Calculated properties

When unstrained SiC (8H, P63mc) is measured, the band gap is 2.86 eV (indirect, exciton gap). At the GFN1-xTB (tight binding) level, silicon carbide [P6_3mc] ((0001) biaxial strain, ε = +1%) shows a calculated band gap of 2.25 eV.

Experimentally, unstrained NaGe3P3 (Pmc21) has an optical gap of 2.06 eV (at an unstated temperature, by diffuse reflectance). According to HSE03, NaGe3P3 [Pmc2_1] ((001) biaxial strain, ε = -1%) has a calculated band gap of 1.57 eV.

At the HSEsol level, ordered Ge0.5Si0.5O2 [P2_1] (uniaxial [100] strain of +0.5%) shows a calculated band gap of 6.42 eV.

At the GW (G0W0@PBE) level, titanium nitride fluoride [F-43m] shows a calculated band gap of 2.63 eV.

At the DFT (PBE) level, lutetium tantalate [P2/c] ((001) biaxial strain, ε = +1.5%) shows a calculated band gap of 4.32 eV.

In experiments on unstrained InN (P63mc), the band gap is 0.7 eV (photoluminescence). At the PBE+D3(BJ) level, indium nitride ((10-10) biaxial strain, ε = -1.5%) shows a calculated band gap of 0.00 eV.

According to DFT (PBE), CsCl-type YRh has a calculated band gap of 0.00 eV.

According to HSE06 hybrid DFT, YInN2 [R-3m] has a calculated band gap of 2.83 eV.

At the DFT (PBEsol) level, Li2PbGeSe4 [I-4] shows a calculated band gap of 0.64 eV.

According to DFT (PBE), RuCoNiSi6 [P3m1] ((0001) biaxial strain, ε = +3%) has a calculated band gap of 0.00 eV.

According to DFT (PBE), CsAgF3 perovskite [I4/mcm] (+4.5% biaxial strain in the (001) plane, other dimensions held) has a calculated band gap of 0.00 eV.

According to r2SCANh, AuCu2I3 [P3m1] has a calculated band gap of 1.64 eV.